formula & space group & case & functional & remark & result & observed \\
\hline
MnCo$_5$Ga$_2$ & I4/mmm, no. 139 & (100) face, 10.0 Å film & GAM & doubtful: it includes the strain energy of another functional's geometry & E$_{surf}$ 1.97 J/m^2 & - \\
Sr2Pd3InSn4 & P-4m2 & neutral Sn interstitial, 30-atom cell, from the pure elements & SevenNet-l3i5 (machine-learned potential) & - & E$_f$ 0.69 eV & - \\
Ru4SeCl9Br2 & P1 & middle pair & rVV10 & doubtful: the reference from which the result counts may be unsound & E(pair) − E(isolated defects) -0.063 eV & - \\
ordered InAs$_{0.75}$Sb$_{0.25}$ & Pmm2, no. 25 & neutral indium monovacancy (VIn) (next to 3 As and 1 Sb), 32-atom cell, from the pure elements & DFT-r2SCAN & doubtful: the k-mesh, or the interpolation on it, may be too coarse & E$_f$ 3.15 eV & - \\
CdSn$_4$Se$_5$ & I4, no. 79 & neutral cadmium-on-selenium antisite (CdSe) (next to 2 Cd and 4 Sn), 30-atom cell, from the pure elements & DFT-r2SCAN & - & E$_f$ 2.31 eV & - \\
low-temperature orthorhombic NaCN & Pmmn & (001) surface, 9.7 Å film & DFT-HSE06 & - & calculated E$_g$^dir 6.120 eV & - \\
LaTiNbO$_6$ & C2, no. 5 & nitrogen incorporated on the oxygen sublattice (NO) (site 2 of 6), 1 in 24 & DFT-PBEsol & - & calculated largest spacing between adjacent energy levels near the Fermi level 2.442 eV; calculated occupied-unoccupied gap 0.421 eV & - \\
ordered Cd$_{0.25}$Hg$_{0.75}$Se & I$\bar{4}$2m, no. 121 & gallium incorporated on the cadmium sublattice (GaCd), 1 in 4 & DFT-r2SCAN & - & ΔE$_{sub}$ 0.38 eV & - \\
CdHgOSe & Pca21 & - & r²SCAN+rVV10 & - & electronic DOS in a window of about ±0.4 eV centered on the Fermi energy 0.244 states/eV per atom & - \\
Ta$_2$W$_3$S$_8$Se$_2$ & Cm, no. 8 & freestanding sheet, 2 layers & rVV10 & - & energy of cleavage 0.48 J/m^2 & - \\
TiAl$_2$ & Pmmn, no. 59 & (100) face, 7.7 Å film & r²SCAN+rVV10 & - & vacuum work function 3.81 eV & - \\
Ra$_2$Mg$_2$SbPH$_2$ & Pm, no. 6 & - & DFT-HSE06 & - & density 5.470 g/cm3; mean nearest-neighbor separation 2.305 Å; mean bond length at the P site for 3-fold coordination 2.600 Å; mean bond length at the Sb site for 3-fold coordination 2.827 Å & - \\
ordered Sn$_{0.25}$Ge$_{0.75}$Se$_{0.75}$Te$_{0.25}$ & R3m, no. 160 & (11$\bar{2}$0) face, 10.1 Å film & DFT-HSE06 & - & mean nearest-neighbor separation 2.566 Å; geometric slab thickness excluding atomic radii 8.557 Å; shortest interatomic distance d$_{min}$ 2.400 Å & - \\
LaGa$_2$Al$_4$ & Cmmm, no. 65 & (100) face, 6.3 Å film & DFT-HSE06 & - & calculated band gap 0.00 eV & - \\
Cu$_2$SiSSe$_2$ & Cmc2$_1$, no. 36 & (100) face, 11.4 Å film & DFT-HSE06 & - & calculated E$_g$^dir 2.498 eV & - \\
NaGeF2Br & P21/m & - & DFT-HSE06 & - & mean bond length at the Ge site for 4-fold coordination 2.234 Å & - \\
SrMgAgZn & R3m, no. 160 & - & DFT-PBEsol & - & Debye temperature derived from elastic moduli 219.9 K & - \\
Mo$_2$Ir$_3$B$_5$ & Imm2, no. 44 & neutral boron monovacancy (VB) (site 3 of 3), 50-atom cell, from the pure elements & DFT-HSE06 & doubtful: it includes the strain energy of another functional's geometry & E$_f$ 2.77 eV & - \\
YScInN$_3$ & P2/m, no. 10 & neutral indium-on-yttrium antisite (InY), 24-atom cell, from the pure elements & DFT-r2SCAN & - & E$_f$ 4.02 eV & - \\
LaZn$_2$Al$_2$ & I4/mmm, no. 139 & gallium incorporated on the aluminum sublattice (GaAl), 1 in 10 & DFT-PBEsol & - & ΔE$_{sub}$ -0.12 eV & - \\
Ga$_7$P$_4$AsSb$_2$ & Cm, no. 8 & neutral lithium interstitial (Li$_{\mathrm{i}}$), 28-atom cell, from the pure elements & WC & doubtful: it includes the strain energy of another functional's geometry & E$_f$ 0.29 eV & - \\
spinel CuCr$_2$Se$_4$ & - & - & DFT-r2SCAN & - & electronic DOS in a window of about ±0.4 eV centered on the Fermi energy 0.303 states/eV per atom; spin polarisation in the vicinity of the Fermi level 49.71 %; highest spin moment of any atom 3.027 μB & ordered moment 2.81 μB (for Cr, neutron diffraction) \\
Ca2Ni & Pnma & (010) surface, 3.9 Å film & DFT-PBEsol & - & E$_{surf}$ 0.78 J/m^2 & - \\
zirconium tritelluride & - & neutral tellurium monovacancy (VTe) (next to 4 Zr) in a sheet, 32-atom cell & EV93 & - & calculated occupied-unoccupied gap 0.000 eV & - \\
BiScTe3 & R3m & sheet, 1 layer & mTASK & doubtful & IP 5.31 eV & - \\
3R-YCuO$_2$ & - & bismuth incorporated on the copper sublattice (BiCu), 1 in 13 & PBE0-1/3 & - & calculated occupied-unoccupied gap 2.708 eV; total spin magnetic moment of the cell 2 μB; highest spin moment of any atom 0.655 μB & - \\
ordered Rb$_{0.5}$Li$_{0.5}$Cl & P4/nmm, no. 129 & (100) face, 9.4 Å film & r²SCAN+rVV10 & - & IP 6.75 eV & - \\
FeCo9 & P-6m2 & C substituting for Co (site 2 of 5), 11.1% C & PBEsol+DMFT & - & maximum dynamically screened moment of a d shell in the paramagnetic state 1.343 μB; max. instantaneous d moment 2.215 μB & - \\
Ti$_4$RhBi$_2$ & C2/c, no. 15 & neutral titanium monovacancy (VTi), 28-atom cell & vdW-DF-cx & doubtful: the average over energy may be far from the value at the Fermi level itself, and can even change the other way & electronic DOS in a window of about ±0.4 eV centered on the Fermi energy 1.073 states/eV per atom & - \\
Cd$_4$Zn$_2$Se$_3$Te$_3$ & P3m1, no. 156 & copper incorporated on the cadmium sublattice (CuCd) (site 3 of 4), 1 in 12 & DFT-r2SCAN & - & ΔE$_{sub}$ 1.10 eV & - \\
Pd$_6$InBi$_2$ & P$\bar{6}$2m, no. 189 & (10$\bar{1}$0) face, 13.0 Å film & DFT-r2SCAN & - & electronic DOS in a window of about ±0.2 eV centered on the Fermi energy 0.324 states/eV per atom & - \\
MgLa2Y & C2/m & - & DFT-HSE06 & - & electronic DOS in a window of about ±0.4 eV centered on the Fermi energy 1.018 states/eV per atom & - \\